Calculated properties

Task: estimate the PBEsol result for Ti₂MnIn [P4/mmm, tetragonal].
Answer: mean atomic volume 16 A^3/atom

Q: What does r2SCAN+D3(BJ) give for SnBiTe₃ [R3̄, rhombohedral]?
A: The mean atomic volume is 36 A^3/atom.

Q: What does vdW-DF give for chalcopyrite CuInS₂ [I4̄2d, tetragonal]?
A: The mean atomic volume is 24 A^3/atom.
In experiments on it, the volume is 21.22 Å³/atom (diffraction).

Task: estimate the r²SCAN result for NiAl₂B₂ [P4/mbm, tetragonal].
Answer: mean atomic volume 10 A^3/atom

Task: estimate the Stillinger-Weber (force field) result for ZnS [P6₃mc, hexagonal].
Answer: mean atomic volume 20 A^3/atom
In the lab, ZnS (16-layer polytype, P63mc) shows a volume of 19.78 Å³/atom (diffraction).

Q: What does r²SCAN give for Zr₈Fe₃Pt [C222, orthorhombic]?
A: The mean atomic volume is 19 A^3/atom.

Task: estimate the PBEsol result for Sc5Co4Pb [P4/mmm].
Answer: mean atomic volume 16 A^3/atom

Q: What does r2SCAN-L give for NbSiC₂ [R3m, rhombohedral]?
A: The mean atomic volume is 12 A^3/atom.

Q: What does PBEsol give for Fe₇Co₃PdNi₃ [P4mm, tetragonal]?
A: The mean atomic volume is 11 A^3/atom.

Task: estimate the PBEsol result for Ca₂IrGaO₆ [C2/m, monoclinic].
Answer: mean atomic volume 11 A^3/atom

Task: estimate the PET-OMAD-S (machine-learned potential) result for Zr₃GeO₈ [I4̄2m, tetragonal] (-0.8% axial strain in the [001] direction).
Answer: mean atomic volume 11 A^3/atom
When unstrained Zr3GeO8 (I-42m) is measured, the volume is 10.91 Å³/atom (diffraction).

Q: What does PET-OMat-S (machine-learned potential) give for Sc₆CuTeSe [P6̄, hexagonal]?
A: The mean atomic volume is 21 A^3/atom.

Task: estimate the r²SCAN result for K2HgSiTe4 [I-42m] (+1.5% uniaxial strain along [001]).
Answer: mean atomic volume 34 A^3/atom

Task: estimate the r²SCAN result for RbLiSiF6 [P312].
Answer: mean atomic volume 14 A^3/atom

Task: estimate the HSE06 result for NiAs-type MgTe [P63/mmc] (-0.5% uniaxial strain along [1-100]).
Answer: mean atomic volume 26 A^3/atom
Measurements on unstrained MgTe (P63mc) find a volume of 32.42 Å³/atom (diffraction).

Task: estimate the HSE06 result for AgHoO₂ [R3̄m, rhombohedral] (remark: not the ground state).
Answer: mean atomic volume 14 A^3/atom

Q: What does r²SCAN give for PbWO₄ [I4₁/amd, tetragonal]?
A: The mean atomic volume is 17 A^3/atom.
When PbWO4 (I41/a) is measured, the volume is 15.28 Å³/atom (diffraction).

Task: estimate the EAM (force field) result for Fe₃PtNi₄ [C2/m, monoclinic].
Answer: mean atomic volume 11 A^3/atom

Task: estimate the vdW-DF-cx result for YHfTaO₆ [P3̄1c, trigonal].
Answer: mean atomic volume 13 A^3/atom

Q: What does PET-OMat-S (machine-learned potential) give for WRh2Al [P4/mmm] (-1% biaxial strain in the (100) plane)?
A: The mean atomic volume is 14 A^3/atom.

Task: estimate the MACE-MPA-0 (machine-learned potential) result for Sr₃TiAl₂O₉ [P3̄m1, trigonal].
Answer: mean atomic volume 12 A^3/atom

Task: estimate the PBEsol result for Ca2CoTeO6 [P21/c] (spins ferromagnetic).
Answer: mean atomic volume 12 A^3/atom

Q: What does PET-OMat-S (machine-learned potential) give for Ag2IrBr6 [Fm-3m]?
A: The mean atomic volume is 28 A^3/atom.

Q: What does SevenNet-0 (machine-learned potential) give for CuZnAs [P6₃mc, hexagonal]?
A: The mean atomic volume is 18 A^3/atom.